{"compound": "CuGaSeS", "space_group": "I212121", "method": "PET-MAD-S 1.6 (machine-learned potential)", "volume [Å³ per atom]": 20.2}
{"compound": "A-lanthanum(III) oxide", "method": "PET-OMat-S (machine-learned potential)", "volume [Å³ per atom]": 16.6, "measured": "La2O3 (Ia-3): volume 18.62 Å³/atom (diffraction)"}
{"compound": "CdInGaSiO6", "space_group": "R3", "method": "MACE-MPA-0 (machine-learned potential)", "volume [Å³ per atom]": 11.1}
{"compound": "ZrSe2", "space_group": "R-3m", "system": "-0.75% biaxial strain in the (0001) plane", "method": "optB88-vdW", "volume [Å³ per atom]": 26.2}